Ba3FeS5 (space group Pnma), at 300 K
functional: r2SCAN+rVV10
remark: metallic, and in good metals electrons carry most of the heat; the lattice part leaves out scattering by electrons, so may be too high
lattice thermal conductivity: 0.60 W/(m K)
isotopically pure lattice thermal conductivity: 0.61 W/(m K)
lattice thermal conductivity in 100 nm grains: 0.54 W/(m K)
lattice thermal diffusivity: 0.41 mm²/s
isochoric heat capacity: 1.46 MJ/(m³ K)
heat capacity weighted anharmonic linewidth percent of frequency: 4.7

Na2LiAlF6 (space group P21/c), at 300 K
functional: r²SCAN
lattice thermal conductivity (a): 2.2 W/(m K)
lattice thermal conductivity (b): 2.1 W/(m K)
lattice thermal conductivity (c): 2.3 W/(m K)

Ca2GaRuO6 (space group P21/c), at 600 K
functional: r²SCAN
lattice thermal conductivity: 3.7 W/(m K)
isotopically pure lattice thermal conductivity: 3.7 W/(m K)
lattice thermal conductivity in 100 nm grains: 3.2 W/(m K)
lattice thermal diffusivity: 1.1 mm²/s
isochoric heat capacity: 3.48 MJ/(m³ K)
heat capacity weighted anharmonic linewidth percent of frequency: 4.7

CdTe (space group P6422), at 300 K
functional: r2SCAN+rVV10
lattice thermal conductivity: 1.2 W/(m K)
isotopically pure lattice thermal conductivity: 1.2 W/(m K)
lattice thermal conductivity in 100 nm grains: 0.94 W/(m K)
lattice thermal diffusivity: 0.94 mm²/s
isochoric heat capacity: 1.31 MJ/(m³ K)
heat capacity weighted anharmonic linewidth percent of frequency: 5.9
observed: CdTe (F-43m): thermal conductivity 7.5 W/(m K) (300 K)

Tb2Cu(SO4)2(TeO3)2 (space group P-1), at 300 K
functional: r²SCAN
lattice thermal conductivity: 2.3 W/(m K)
isotopically pure lattice thermal conductivity: 2.3 W/(m K)
lattice thermal conductivity in 100 nm grains: 1.8 W/(m K)
lattice thermal diffusivity: 1.0 mm²/s
isochoric heat capacity: 2.20 MJ/(m³ K)
heat capacity weighted anharmonic linewidth percent of frequency: 2.4

O3-NiO2, at 600 K
functional: r2SCAN+U+rVV10
lattice thermal conductivity (a): 170 W/(m K)
lattice thermal conductivity (b): 170 W/(m K)
lattice thermal conductivity (c): 2.6 W/(m K)

CsSb(PO4)2 (space group P-3), at 300 K
functional: r²SCAN
lattice thermal conductivity: 2.3 W/(m K)
isotopically pure lattice thermal conductivity: 2.3 W/(m K)
lattice thermal conductivity in 100 nm grains: 1.9 W/(m K)
lattice thermal diffusivity: 1.3 mm²/s
isochoric heat capacity: 1.76 MJ/(m³ K)
heat capacity weighted anharmonic linewidth percent of frequency: 2.2

Ca3YRhO6 (space group R-3c), at 300 K
functional: r²SCAN
lattice thermal conductivity: 3.5 W/(m K)
isotopically pure lattice thermal conductivity: 3.5 W/(m K)
lattice thermal conductivity in 100 nm grains: 3.0 W/(m K)
lattice thermal diffusivity: 1.3 mm²/s
isochoric heat capacity: 2.66 MJ/(m³ K)
heat capacity weighted anharmonic linewidth percent of frequency: 2.7